Within DFT (PBEsol), potassium tetrafluorocuprate(II) (K2CuF4) (space group Cmce, no. 64) is found to have a width of the frontier d band of 0.49 eV, a strongest hopping in the frontier d bands of 0.071 eV, a dimensions in which the strong hoppings join the ions of 1 and a spread of the frontier d orbitals' levels of 0.00 eV. Within DFT (PBE), SrMoSiN4 (space group I-4, no. 82) is found to have a magnetic moment of 0.00 μB per atom. CsAgF5 (space group Ima2, no. 46) was studied in r²SCAN+rVV10, where its calculated least direct gap equals 1.63 eV. NaMo2O4 (space group P21/m) was studied in r²SCAN+rVV10, where its volume equals 11.8 Å³ per atom. Within r2SCAN meta-GGA, Cs2In3 (space group I4/mmm, no. 139) is found to have a volume of 40.7 Å³ per atom. Experiment gives Cs2In3 (I-4m2) a volume of 39.42 Å³/atom (diffraction). Within DD-r²SCANH with spin-orbit coupling, NaGaTe2 (space group I-42d) is found to have a calculated band gap of 2.73 eV. CsLuHf2O6 (space group Cmcm) was studied in r²SCAN+rVV10, where its formation energy equals -3.50 eV per atom. lanthanum indate (LaInO3) (space group R3c, no. 161) was studied in HSE06 hybrid DFT, where its calculated least direct gap equals 4.37 eV.